DFT results

Formula; Symmetry; System; Theory; Remark; Result; experiment
hexagonal TiMn2 intermetallic; #194; -0.75% biaxial strain in the (0001) plane; r²SCAN; -; volume 12.3 Å³ per atom; unstrained TiMn2 (P63/mmc): volume 13.38 Å³/atom (diffraction)
InAl3As3Sb; Ima2; -; PBE+D3(BJ); -; lowest optical phonon at the zone centre (negative if imaginary) 43.33 cm⁻¹; -
NiS2O5; C2/c; -; PBE+U; -; formation energy -1.49 eV per atom; -
hexagonal titanium molybdenum nitride TiMoN2; #187; +1.5% uniaxial strain along [0001]; GGA-PBE; -; mean transverse strain -0.392 %; -
tetragonal FeCr2CSn; #123; -; MACE-MPA-0 (machine-learned potential); -; volume 12.1 Å³ per atom; -
HgSO4; F-43m; -; SevenNet-0 (machine-learned potential); without LO-TO splitting; highest zone-center phonon frequency 1020 cm⁻¹; -
alpha-lithium aluminate; #166; +1% biaxial strain in the (0001) plane; GGA-PBEsol; -; computed smallest direct gap 6.247 eV; -
rhombohedral indium copper oxide InCu3O2; #166; -; PW91; without LO-TO splitting; highest zone-center phonon frequency 584 cm⁻¹; -
tetragonal ordered Sn0.5Ge0.5O; #129; +1.5% biaxial strain in the (001) plane; r2SCAN+rVV10; -; volume 15.7 Å³ per atom; -
rhombohedral indium aluminum oxide InAlO3; #160; on the lattice of GaAlO3; GGA-PBEsol; -; "mean distance to the nearest neighbour 1.884 Å; mean distance from the In site to its first shell of neighbours 2.052 Å"; -
SnO; Cmc21; at 6 GPa; LDA; -; computed band gap 0.83 eV; SnO (P4/nmm) at ambient pressure: band gap 0.7 eV
TiNiSi-type LaPtSn; #62; -; PET-OMat-S (machine-learned potential); -; volume 24.4 Å³ per atom; volume 23.63 Å³/atom (diffraction)